Computed values

r2SCAN+rVV10 gives AlB2N3 (Fmm2) a lattice constant a of 6.349 Å, a lattice constant b of 8.124 Å, a lattice constant c of 4.668 Å, a density of 2.500 g/cm³ and a mean distance to the nearest neighbour of 1.512 Å.
LAK gives Al2PbCuS5 (P3m1) (remark: doubtful: it includes the strain energy of another functional's geometry) a formation energy of -0.7 eV/atom.
HSE06@PBE gives Al3B5N8 (Pmm2) (at 2 GPa) a theoretical band gap of 4.3 eV.
r2SCAN meta-GGA predicts that BaMnAsBi (I4/mmm) (remark: doubtful: it includes the strain energy of another functional's geometry) has a formation energy of -0.9 eV/atom.
r2SCAN+rVV10 predicts that GeTe (F-43m) has a formation energy of 0.3 eV/atom. Experiment gives GeTe (R3m) a formation enthalpy of -7.8 kcal/mol (298 K).
r2SCAN meta-GGA gives SnTiS3Se (P3m1) (remark: doubtful: it includes the strain energy of another functional's geometry) a formation energy of -0.7 eV/atom.
GGA-PBEsol gives B2 MgY (remark: without LO-TO splitting) a highest zone-center phonon of 229 cm-1.
HSEsol predicts that an atomically thin sheet of zirconium disulfide (ZrS2) (biaxial in-plane strain ε = -1.5%) has a theoretical smallest direct gap of 2.536 eV.
PET-OMAD-S (machine-learned potential) gives δ-tungsten mononitride a volume of 10 Å³/atom. In experiments on it, the volume is 10.23 Å³/atom (diffraction).
GGA-PBEsol predicts that NbZrTi2Si4 (Pmmm) (+2.4% uniaxial strain along [001]) has a volume of 15 Å³/atom.
HSE06 hybrid DFT gives a sheet of Bi2Te2S an ionization potential of 5.9 eV.
GGA-PBE predicts that ordered InP0.6As0.4 (I-4m2) has a shear modulus (Hill average) of 28.37 GPa, a Young's modulus (Hill average) of 72.50 GPa, an elastic constant C11 of 98.38 GPa, an elastic constant C12 of 23.24 GPa, an elastic constant C13 of 41.76 GPa and an elastic constant C33 of 79.13 GPa.